{"formula": "ordered Bi2Se0.5Te2.5", "sg": "C2/m, No. 12", "xc": "DFT-r2SCAN", "atomic volume [Å³/atom]": 36.2}
{"formula": "1T-platinum disulfide", "sg": "P-3m1, No. 164", "xc": "r²SCAN+D3(BJ)", "atomic volume [Å³/atom]": 18.5, "measured": "volume = 18.26 Å³/atom (diffraction)"}
{"formula": "sodium gallium germanide NaGaGe", "sg": "P6_3/mmc, No. 194", "xc": "DFT-PBEsol", "atomic volume [Å³/atom]": 23.1}
{"formula": "L21 TiRu2Al", "xc": "DFT-r2SCAN", "atomic volume [Å³/atom]": 13.9}
{"formula": "KIrS2", "sg": "R3m", "case": "-1.5% uniaxial strain along [0001]", "xc": "MS0", "atomic volume [Å³/atom]": 19.9}
{"formula": "NaLi3B2F10", "sg": "C2/m, No. 12", "xc": "DFT-r2SCAN", "atomic volume [Å³/atom]": 10.6}
{"formula": "TlGeSbBr6", "sg": "P312, No. 149", "xc": "DFT-r2SCAN", "atomic volume [Å³/atom]": 36.4}
{"formula": "Mn-Co-Al compound MnCo2Al", "sg": "Fm-3m, No. 225", "case": "ε_biax = -0.8% in the (001) plane", "xc": "DFT-r2SCAN", "atomic volume [Å³/atom]": 11.3}
{"formula": "BaCrNiAs2", "sg": "I-4m2", "case": "at 12 GPa", "xc": "DFT-r2SCAN", "atomic volume [Å³/atom]": 18.4}
{"formula": "CaF2-type platinum dialuminide", "xc": "DFT (LDA)", "atomic volume [Å³/atom]": 16.7, "measured": "volume = 17.20 Å³/atom (diffraction)"}
{"formula": "titanium indium sulfide Ti2InS", "sg": "R3m, No. 160", "xc": "BEEF-vdW", "atomic volume [Å³/atom]": 18.0}
{"formula": "Ta4Zr2C3", "sg": "P31m", "xc": "DFT-PBEsol", "atomic volume [Å³/atom]": 14.5}
{"formula": "Cu4Hg2SiGeS8", "sg": "Pm, No. 6", "case": "uniaxial strain ε = +0.5% along [100]", "xc": "DFT-PBEsol", "atomic volume [Å³/atom]": 19.1}
{"formula": "TiRu2RhAl2", "sg": "Cmmm", "xc": "DFT-HSE06", "atomic volume [Å³/atom]": 13.5}
{"formula": "Ca2SnGeAs4", "sg": "I-4", "xc": "DFT-HSE06", "atomic volume [Å³/atom]": 27.8}
{"formula": "Li2PbGeSe3S", "sg": "Cm, No. 8", "xc": "PET-OMat-S (machine-learned potential)", "atomic volume [Å³/atom]": 24.2}
{"formula": "Zr4SnC2Sb", "sg": "P-6m2", "xc": "MACE-MPA-0 (machine-learned potential)", "atomic volume [Å³/atom]": 17.9}
{"formula": "LiLaNCl", "sg": "R3m, No. 160", "xc": "AM05", "atomic volume [Å³/atom]": 20.3}
{"formula": "Sr4As2HBr", "sg": "R-3m, No. 166", "xc": "rev-vdW-DF2", "atomic volume [Å³/atom]": 29.9}
{"formula": "KRbZnSnTe4", "sg": "I222", "xc": "r²SCAN+D3(BJ)-ATM", "atomic volume [Å³/atom]": 33.9}
{"formula": "CuAu-ordered copper indium sulfide", "sg": "P-4m2, No. 115", "case": "ε_biax = +3% in the (110) plane", "xc": "DFT (LDA)", "atomic volume [Å³/atom]": 20.5, "measured": "unstrained CuInS2 (I-42d): volume = 21.04 Å³/atom (diffraction)"}
{"formula": "Ta2Si3C4Ge", "sg": "I-4m2, No. 119", "case": "ε_biax = -3% in the (110) plane", "xc": "DFT-r2SCAN", "atomic volume [Å³/atom]": 13.3}
{"formula": "ordered Ta0.5Nb0.5Bi", "sg": "Pmm2, No. 25", "case": "ε_biax = -2% in the (010) plane", "xc": "HISS", "atomic volume [Å³/atom]": 21.9}
{"formula": "Pt-Al compound Pt2Al", "sg": "Fm-3m, No. 225", "xc": "DFT-r2SCAN", "atomic volume [Å³/atom]": 16.1}